At the AM05 level, CaHBr<sub>2</sub> (space group P-1) shows a calculated widest band gap in the vicinity of the Fermi level of 5.003 eV and a calculated energy separation between the highest filled and lowest empty states of 5.003 eV.
At the MACE-MPA-0 (machine-learned potential) level, a neutral v<sub>Si</sub> center (site 7 of 7) in Si<sub>7</sub>Ge<sub>3</sub>Sn<sub>4</sub> (space group P1) (28-atom supercell, referenced to the pure elements) (remark: doubtful: a label or description may not fit the structure that was computed) shows a formation energy of 0.34 eV.
At the PET-OMat-S (machine-learned potential) level, IrRu<sub>3</sub> (space group P6<sub>3</sub>/mmc) shows a formation energy of -0.05 eV atom⁻¹.
At the HISS level, an AlIn<sub>8</sub>(100) slab (space group I4/mmm) (15.2 Å slab) (remark: doubtful: it includes the strain energy of another functional's geometry) shows a γ<sub>surf</sub> of 0.43 J m-2.
At the HSE06 level, CsKNaP (space group P-3m1) shows a calculated E<sub>g</sub> (direct) of 0.755 eV.
According to MVS, an AlIrTa(10-10) slab (space group P-62m) (19.3 Å slab) has an electronic DOS in a window of about ±0.2 eV centered on the Fermi energy of 0.492 states/eV per atom.
At the MACE-MPA-0 (machine-learned potential) level, Al<sub>4</sub>Se<sub>3</sub>S<sub>2</sub> (space group C2/m) shows a V/N of 19.9 Å^3/atom.
At the HSEsol level, Mg<sub>3</sub>SrBa<sub>2</sub>O<sub>6</sub> (space group C2) shows a calculated energy band gap of 4.69 eV.
According to vdW-DF-C09, a neutral v<sub>Rh</sub> center (site 2 of 3) in InRh<sub>4</sub>Ca<sub>2</sub>Sb<sub>3</sub> (space group P-4m2) (30-atom supercell) has an electronic DOS in a window of about ±0.4 eV centered on the Fermi energy of 0.595 states/eV per atom.
At the HSE06 level, an InAgAu<sub>2</sub>(100) slab (space group I-4m2) (10.2 Å slab) (remark: doubtful) shows an electronic DOS in a window of about ±0.2 eV centered on the Fermi energy of 0.253 states/eV per atom.
At the vdW-DF-cx level, IrTiGe (space group P-62m) shows an electronic DOS in a window of about ±0.4 eV centered on the Fermi energy of 0.711 states/eV per atom.
At the PBEsol level, C substituting for N (next to 1 Al, 1 In and 4 Sc) in Sc5In2AlN8 (space group C222) (1 in 16) shows a substitution energy of 3.80 eV.
According to PET-MAD-S 1.6 (machine-learned potential), MoWC (space group Pca2<sub>1</sub>) has a formation energy of -0.10 eV atom⁻¹.
According to HSEsol, a B<sub>C</sub> center (site 2 of 3) in Al<sub>2</sub>VTi<sub>3</sub>C<sub>2</sub> (space group P-3m1) (with 25% boron) has an electronic DOS in a window of about ±0.4 eV centered on the Fermi energy of 0.302 states/eV per atom.
At the HSE06 level, the (100) facet of ditantalum silicide (Ta<sub>2</sub>Si) (space group I4/mcm) (12.3 Å slab) shows an electron work function of 3.80 eV.
According to HSE06, ordered BaPd<sub>3</sub>Ga<sub>0.5</sub>Al<sub>0.5</sub> (space group R-3) (remark: doubtful: it includes the strain energy of another functional's geometry) has a formation energy of -0.77 eV atom⁻¹.
At the LDA level, an Ag<sub>2</sub>CaGeSi(100) slab (space group I4mm) (6.4 Å slab) shows an electron work function of 4.28 eV.
According to rVV10, AlGeTe3 (space group P-31m) has a bulk modulus K of 29 GPa.
According to MACE-MPA-0 (machine-learned potential), RbNaCuP (space group P21/m) has a V/N of 27.0 Å^3/atom.
According to HSE06, an Au<sub>4</sub>HfMg<sub>3</sub>(110) slab (space group P4/mmm) (9.1 Å slab) has an electron work function of 4.08 eV.
According to GFN1-xTB (tight binding), an As<sub>C</sub> center (site 4 of 7) in GeSi<sub>7</sub>C<sub>7</sub>Sn (space group R3m) (with 3.57% arsenic) has an electronic DOS in a window of about ±0.4 eV centered on the Fermi energy of 0.082 states/eV per atom.
According to N12, Bi<sub>4</sub>SeS<sub>2</sub> (space group C2/m) has a calculated energy band gap of 0.00 eV.
At the AM05 level, HfPd (space group Cmcm) shows an electronic DOS in a window of about ±0.4 eV centered on the Fermi energy of 0.722 states/eV per atom.
At the HSE06 level, the (001) surface of NaRuBi2O6 (space group P21/c) (4.0 Å film) (remark: not the ground state) shows a CBM depth below vacuum of 3.44 eV.
According to HSE06, Ti<sub>2</sub>Si (space group P-62m) has an electronic DOS in a window of about ±0.2 eV centered on the Fermi energy of 0.387 states/eV per atom.
According to HSE06, an ordered Ba<sub>0.5</sub>Ca<sub>1.5</sub>Ge(110) slab (space group Pmc2<sub>1</sub>) (13.0 Å slab) has an ionization potential (IP) of 2.56 eV.
At the LDA level, an Ag<sub>Au</sub> center in Au<sub>2</sub>Pd<sub>9</sub>Mn (space group P4/mmm) (site fraction 1/4) (remark: doubtful) shows a net spin magnetic moment per cell of 9.818 μ_B.
According to r2SCAN, a (110) thin film of BeGeN<sub>2</sub> (thickness t ≈ 7 Å (ordered-cell indices), Cd substitution at the outermost Be sites) has a CBM depth below vacuum of 3.45 eV.
At the r2SCAN level, a neutral H<sub>i</sub> center in ordered In<sub>0.625</sub>Ga<sub>0.375</sub>Te (space group I4/mmm) (32-atom supercell) shows a maximum host-atom displacement of 0.665 Å.
At the r2SCAN+SOC level, the (010) surface of Ba3Ag2Sn2 (space group C2/m) (9.9 Å film) shows an electron work function of 2.59 eV.
At the HSE06 level, the (100) surface of Ti2Zn5Si (space group Pbam) (8.2 Å film) shows an electron work function of 3.44 eV.
At the Stillinger-Weber (force field) level, mercury telluride (HgTe) (space group P4<sub>2</sub>/mnm) shows a V/N of 36.3 Å^3/atom. In experiments on HgTe (F-43m), the volume is 33.50 Å³/atom (diffraction).